According to GGA-PBE, intermetallic PtAu (P4/mmm, tetragonal) (1 + 1 superlattice) has an average volume per atom of 16.7 A^3/atom. At the MACE-MPA-0 (machine-learned potential) level, intermetallic NbWRe (Cmme, orthorhombic) (2 + 2 superlattice) shows an average volume per atom of 16.3 A^3/atom. At the LDA level, HfZrN2 (P-6m2) shows an average volume per atom of 11.3 A^3/atom. According to GGA-PBE, the strontium magnesium zinc nitride SrMgZnN2 (P2/c, monoclinic) (2 + 2 superlattice) has an average volume per atom of 14.2 A^3/atom. At the PET-OMAD-S (machine-learned potential) level, zinc blende gallium phosphide shows an average volume per atom of 20.1 A^3/atom. Experiment gives it a volume of 20.24 Å³/atom (diffraction). According to PW91, the zinc cadmium mercury sulfide ZnCdHg2S4 (Pm, monoclinic) (2 + 2 superlattice) has an average volume per atom of 25.1 A^3/atom. At the GGA-PBEsol level, NaAuO (Cmme) shows an average volume per atom of 18.5 A^3/atom. At the GGA-PBEsol level, HfNbCN (R3m, rhombohedral) (2 + 2 superlattice) shows an average volume per atom of 11.2 A^3/atom.